vdW-DF-C09 predicts that Mo4Rh8Co3Ni [Cm] has a calculated band-gap energy of 0.00 eV.
DFT-LDA gives hexagonal beta-CuCNS (+3.38% shear strain between [0001] and [11-20]) a calculated band-gap energy of 2.00 eV. Measurements on unstrained CuCNS (P63mc) find a band gap of 3.6 eV.